Formula & Symmetry & System & observed & Theory & Remark & Result \\
\hline
O3-lithium titanium disulfide & - & - & - & WC & - & D(E) averaged from about 0.2 eV below to about 0.2 eV above E$_F$ 0.592 states/eV per atom; average v$_F$ 3.210 10⁵ m/s \\
TaCuIrCo & Pmmm & - & - & vdW-DF & - & average v$_F$ 4.444 10⁵ m/s \\
PbZn$_3$S$_4$ & P3m1, trigonal & - & - & DFT-r2SCAN & - & calculated direct gap E$_g$,dir 1.500 eV \\
C15 CaPd2 & Fd-3m & - & - & SevenNet-l3i5 (machine-learned potential) & - & lowest optical-branch frequency at the BZ center (negative for an imaginary mode) 60.35 cm⁻¹ \\
In$_2$Ga$_2$AlAs$_5$ & R3m, rhombohedral & -2% strain applied along the [1$\bar{1}$00] axis & - & DFT-PBE & - & energy relative to the unstrained structure 2.761 meV/atom; σ (uniaxial, tension positive) -1.664 GPa \\
AlBN2 & R3m & +2% biaxial strain in the (0001) plane & - & DFT-PBEsol & doubtful & hole conductivity effective mass (directional harmonic mean) 0.655 mₑ \\
tin selenide & - & two-dimensional crystal, biaxially strained in plane by -2% & - & PET-OMat-S (machine-learned potential) & without LO-TO splitting & highest-frequency Γ mode without LO–TO splitting 190 cm⁻¹ \\
HgZnSSe & R3m, rhombohedral & -1% strain applied along the [0001] axis & - & DFT-PBEsol & - & mean atomic volume 23.8 A^3/atom \\
distrontium cuprate & Immm, orthorhombic & - & - & DFT-PBEsol & - & formation energy per atom -2.18 eV/atom \\
KNaFeF$_4$ & I4mm, tetragonal & -2% strain applied along the [001] axis & - & SevenNet-l3i5+D3(BJ) (machine-learned potential) & - & mean atomic volume 15.1 A^3/atom \\
Pd$_2$Ni$_3$ & Immm, orthorhombic & magnetic ordering: ferromagnetic & - & DFT-PBE & - & net magnetic moment μ 0.56 Bohr magnetons per atom \\
bcc Fe & Im-3m & - & volume = 11.84 Å³/atom (diffraction) & DFT (LDA) & - & mean atomic volume 10.6 A^3/atom \\